Mo2Fe3Si (space group #194) was studied in r²SCAN (remark: metallic, and in good metals electrons carry most of the heat), where its B/G equals 1.76, its longitudinal sound velocity equals 6.73 km/s, its shear-wave speed c_s equals 3.83 km/s, its average sound speed v_avg equals 4.26 km/s, its Θ_D equals 543 K and its lower limit of lattice thermal conductivity equals 1.5 W m-1 K-1. Within r²SCAN, La2ScPt3Ga4 (space group #115) is found to have a La 5d projected DOS at the Fermi level (states/eV per La atom) of 0.65, a La 4f projected DOS at the Fermi level (states/eV per La atom) of 0.11, a Sc 3d projected DOS at the Fermi level (states/eV per Sc atom) of 0.99, a Pt 5d projected DOS at the Fermi level (states/eV per Pt atom) of 0.28, a Ga 4s projected DOS at the Fermi level (states/eV per Ga atom) of 0.046 and a Ga 4p projected DOS at the Fermi level (states/eV per Ga atom) of 0.52. Rb2Ge2Se5 (space group #15) was studied in r²SCAN+rVV10, where its occupation n_4p per Rb atom equals 6.0, its rubidium 4p band centre (filled states only, valence band top at zero) equals -10.33 eV, its occupation n_4s per Ge atom equals 1.3, its germanium 4s band centre (filled states only, valence band top at zero) equals -9.54 eV, its occupation n_4p per Ge atom equals 2.3 and its occupation n_4p per Se atom equals 4.6. Within r²SCAN shifted to the HSE06 gap, FrNa2F3 (space group #139) is found to have a refractive index n (λ → ∞) of 1.48, an electronic dielectric constant of 2.18, a 589 nm refractive index of 1.49, a long-wavelength birefringence of 0.012, a birefringence value (Δn) at λ = 589 nm of 0.013 and a ν_d of 77. Within r²SCAN with spin–orbit coupling, KAg5F6 (space group #12) is found to have a r²SCAN bandgap including SOC of 0.67 eV. Within r²SCAN+rVV10, C7H9N (space group #43) is found to have an average volume per atom of 8.9 Å^3/atom. In experiments on it, the volume is 9.48 Å³/atom (120 K, diffraction). C6H8F5NS (space group #2) was studied in r²SCAN+rVV10 shifted to the HSE06 gap, where its direct optical absorption onset E_onset at 1 μm⁻¹ equals 5.33 eV, its computed absorption edge offset above E_g equals 0.31 eV, its direct optical absorption onset E_onset at 10 μm⁻¹ equals 5.71 eV, its direct absorption coefficient at 589 nm equals 0.00 per μm and its theoretical maximum power conversion efficiency of a 0.5 μm thick solar cell from direct absorption equals 0.0 %. Pm3Os2O10 (space group #12) was studied in r²SCAN (remark: 4f levels left out), where its density of states at the Fermi level with spin-orbit coupling equals 0.21 per eV per atom. NbPdCu2 (space group #59) was studied in r²SCAN, where its ε_2 at 3 eV excluding the intraband (Drude) term equals 17 and its ε_2 at 5 eV excluding the intraband (Drude) term equals 9.0. Within r²SCAN, Sr2LaZn3 (space group #65) is found to have a computed band gap of 0.00 eV. Within r²SCAN, Ti4CuGa3 (space group #123) is found to have an incompressibility of 129 GPa. V3Mo2Cr2 (space group #12) was studied in r²SCAN (remark: metallic, and in good metals electrons carry most of the heat), where its B/G equals 2.01, its longitudinal sound velocity equals 6.04 km/s, its shear-wave speed c_s equals 3.31 km/s, its average sound speed v_avg equals 3.69 km/s, its Θ_D equals 460 K and its lower limit of lattice thermal conductivity equals 1.2 W m-1 K-1. Within r²SCAN, recoil-free γ-ray resonance absorption by iridium-193 in Sr3Ir2Ga9 (space group #71) is found to have an Ir IS vs. Ir metal of -0.20 mm/s. Y3Ga4Al7 (space group C2/m) was studied in r²SCAN, where its ε_2 at 0.5 eV excluding the intraband (Drude) term equals 95, its ε_2 at 0.75 eV excluding the intraband (Drude) term equals 71, its ε_2 at 1 eV excluding the intraband (Drude) term equals 56, its ε_2 at 1.25 eV excluding the intraband (Drude) term equals 48, its ε_2 at 1.5 eV excluding the intraband (Drude) term equals 40 and its ε_2 at 2 eV excluding the intraband (Drude) term equals 32. In3VF6 (space group #58) was studied in r²SCAN+U, where its computed band gap equals 1.30 eV. Within r²SCAN, TbAgPb (space group P63mc) (remark: metallic, and in good metals electrons carry most of the heat) is found to have a B/G of 1.85, a longitudinal sound velocity of 3.41 km/s, a shear-wave speed c_s of 1.91 km/s, an average sound speed v_avg of 2.13 km/s, a Θ_D of 218 K and a lower limit of lattice thermal conductivity of 0.47 W m-1 K-1. Within r²SCAN, LaNiBi (space group #216) is found to have a minimum lanthanum–nickel bond distance d_min of 2.90 Å and a minimum nickel–bismuth bond distance d_min of 2.90 Å. AgScF5 (space group Immm) was studied in r²SCAN, where its electron density-of-states effective mass equals 13 m_0, its N_c at room temperature equals 1.1e+21 cm^-3, its energy offset of the next same-spin conduction band equals 4.37 eV, its hole effective mass equals 2.5 m_0, its hole density-of-states effective mass equals 7.2 m_0 and its valence band effective density of states N_v at room temperature equals 4.8e+20 cm^-3. MgPd6Sb (space group #123) was studied in r²SCAN, where its ħω_p (intraband, unscreened) equals 4.02 eV, its smallest principal value of unscreened ħω_p equals 3.85 eV, its plasmonic quality factor −ε_1/ε_2 at 633 nm equals 0.29, its solar absorptance at zero transmittance equals 36 %, its visible light transmission (VLT) through a 10 nm film equals 20 % and its width of the hyperbolic region equals 0.00 eV. CePu4O10 (space group I4/mmm) was studied in r²SCAN+U, where its average volume per atom equals 13.2 Å^3/atom. Hf2RuSi2 (space group #12) was studied in r²SCAN, where its ħω_p (intraband, unscreened) equals 2.75 eV, its smallest principal value of unscreened ħω_p equals 2.25 eV, its lowest-energy plasmon equals 19.57 eV, its solar absorptance at zero transmittance equals 48 %, its visible light transmission (VLT) through a 10 nm film equals 23 % and its width of the hyperbolic region equals 0.00 eV. Ca2CdSnBr8 (space group #10) was studied in r²SCAN+rVV10 shifted to the HSE06 gap, where its refractive index at 589 nm in a direction 39° from the a axis equals 2.02, its refractive index n for 589 nm light polarised at 39° to the c axis equals 2.06 and its refractive index along the b axis at 589 nm equals 2.08. Within r²SCAN, Ba3Ir3In (space group #63) is found to have a R at λ = 450 nm of 45 %, a R at λ = 550 nm of 44 %, a R at λ = 633 nm of 45 % and a R at λ = 650 nm of 45 %. La6Zn5Sn (space group Cmmm) was studied in r²SCAN, where its ε_2 at 0.5 eV excluding the intraband (Drude) term equals 53, its ε_2 at 0.75 eV excluding the intraband (Drude) term equals 27, its ε_2 at 1 eV excluding the intraband (Drude) term equals 35, its ε_2 at 1.25 eV excluding the intraband (Drude) term equals 36, its ε_2 at 1.5 eV excluding the intraband (Drude) term equals 30 and its ε_2 at 2 eV excluding the intraband (Drude) term equals 22.